DFT results

Task: estimate the PBE result for ZrVW intermetallic in Cmcm, orthorhombic.
Answer: shear modulus G 47 GPa and Young's modulus E 130 GPa

Q: What does r²SCAN give for EuMg2N2 (europium magnesium nitride) in P-3m1, trigonal?
A: The shear modulus G is 77.7 GPa and the Young's modulus E is 188 GPa.

Q: What does r²SCAN give for Mn5Si3-type Ti5Si3?
A: The shear modulus G is 101.9 GPa and the Young's modulus E is 249 GPa.
In experiments on it, the shear modulus is 96 GPa (single crystal, Hill average of elastic constants measured by resonance) and the Young's modulus is 268 GPa (nanoindentation).

Q: What does r²SCAN give for LaAu intermetallic in Pnma, orthorhombic?
A: The shear modulus G is 18 GPa and the Young's modulus E is 51 GPa.

Task: estimate the r²SCAN result for Hf5Re4Cu intermetallic in P4/nmm, tetragonal.
Answer: shear modulus G 78 GPa and Young's modulus E 207 GPa

Q: What does r2SCAN+rVV10 give for YWO4Br in P-1, triclinic?
A: The shear modulus G is 24 GPa and the Young's modulus E is 60 GPa.

Task: estimate the PBE result for GdIrSn intermetallic in P-62m, hexagonal.
Answer: shear modulus G 34 GPa and Young's modulus E 92 GPa

Q: What does PBE give for SrBe3O4 (strontium beryllium oxide) in P-62c, hexagonal (non-spin-polarized)?
A: The shear modulus G is 78 GPa and the Young's modulus E is 196 GPa.

Task: estimate the r²SCAN result for WP (tungsten phosphide) in P-6m2, hexagonal (non-spin-polarized).
Answer: shear modulus G 156 GPa and Young's modulus E 388 GPa

Q: What does r²SCAN give for LuZnGa intermetallic in P63mc, hexagonal?
A: The shear modulus G is 69.8 GPa and the Young's modulus E is 165 GPa.

Task: estimate the PBE result for ZrCo2Si5 (zirconium cobalt silicide) in Cmmm, orthorhombic.
Answer: shear modulus G 91 GPa and Young's modulus E 228 GPa

Task: estimate the r²SCAN result for Ni2N (nickel nitride) in P4/mmm, tetragonal.
Answer: shear modulus G 85 GPa and Young's modulus E 229 GPa

Q: What does PBE give for CeCo3B2 in P6/mmm?
A: The shear modulus G is 114 GPa and the Young's modulus E is 290 GPa.

Task: estimate the PBE result for Pd13Ga5 in C2/m.
Answer: shear modulus G 48.8 GPa and Young's modulus E 132 GPa

Q: What does r²SCAN give for YPt2Pb intermetallic in P63/mmc, hexagonal?
A: The shear modulus G is 37 GPa and the Young's modulus E is 101 GPa.

Q: What does r²SCAN give for EuIrAs (europium iridium arsenide) in I41md, tetragonal?
A: The shear modulus G is 35 GPa and the Young's modulus E is 96 GPa.

Task: estimate the r²SCAN result for VN (vanadium nitride) in P63/mmc, hexagonal.
Answer: shear modulus G 249.9 GPa and Young's modulus E 607 GPa
Measurements on VN (NaCl type, Fm-3m) find a shear modulus of 142 GPa and a Young's modulus of 357 GPa.

Task: estimate the r²SCAN result for BiInS3 (bismuth indium sulfide) in Pnma, orthorhombic.
Answer: shear modulus G 18 GPa and Young's modulus E 47 GPa

Task: estimate the r²SCAN result for Au2CdBi intermetallic in P-6m2, hexagonal.
Answer: shear modulus G 19 GPa and Young's modulus E 53 GPa

Task: estimate the r2SCAN+U result for LaPrFe2O6 (lanthanum praseodymium iron oxide) in Pmc21, orthorhombic.
Answer: shear modulus G 85 GPa and Young's modulus E 219 GPa

Task: estimate the r²SCAN result for MgBe2O3 in Cmc21.
Answer: shear modulus G 105 GPa and Young's modulus E 265 GPa

Task: estimate the PBE result for AlB2-type TiB2.
Answer: shear modulus G 255.6 GPa and Young's modulus E 574 GPa
When it is measured, the shear modulus is 241 GPa (ceramic, ultrasonic velocity) and the Young's modulus is 510 GPa (fibre, tensile).

Task: estimate the r2SCAN+U result for FeAlO3 (iron aluminum oxide) in R-3, rhombohedral.
Answer: shear modulus G 118 GPa and Young's modulus E 303 GPa

Q: What does r²SCAN give for Ir5Cu3 intermetallic in P-6m2, hexagonal?
A: The shear modulus G is 136 GPa and the Young's modulus E is 350 GPa.